HSE gives BeGeAsP (space group I2<sub>1</sub>2<sub>1</sub>2<sub>1</sub>) a net spin moment of 0.0 μB per atom.
r²SCAN gives ZrAl<sub>2</sub>Ge (space group I-4m2) a computed electronic band gap of 0.0 eV.
r2SCAN+rVV10 predicts that ordered MoTe<sub>1.5</sub>Se<sub>0.5</sub> (space group P6<sub>3</sub>/mmc) has a theoretical density of 7.37 g cm⁻³, an energy relative to the most stable decomposition products of 9 meV per atom and a crystal binding energy relative to isolated atoms of 4.11 eV/atom.
r²SCAN gives Ag<sub>3</sub>Sn<sub>2</sub>Si<sub>3</sub>P<sub>6</sub> (space group I-43m) an average volume per atom of 20 Å³ per atom. In experiments on Ag3Sn2Si3P6 (I-43m), the volume is 19.60 Å³/atom (diffraction).
GGA-PBEsol predicts that Ti<sub>4</sub>Zn<sub>3</sub>Ga (space group Pmmm) has a shear modulus μ of 50 GPa and a Young's modulus of 132 GPa.
optB86b-vdW predicts that Sb<sub>2</sub>S (space group P-3m1) has an average volume per atom of 27 Å³ per atom.
r²SCAN gives GdPt<sub>5</sub>Sb(11-20) surface (space group R-3) an E<sub>vac</sub> − E<sub>F</sub> of 4.5 eV.
r²SCAN gives Cu<sub>3</sub>ScO<sub>6</sub> (space group C2/m) a shear modulus μ of 48 GPa and a Young's modulus of 123 GPa.